Experiment gives CdAs2 (I4122) a formation enthalpy of -23.4 kJ/mol (emf of a molten-salt cell). At the rSCAN level, orthorhombic CdAs2 in #33 shows an energy of formation of -0.14 eV per atom.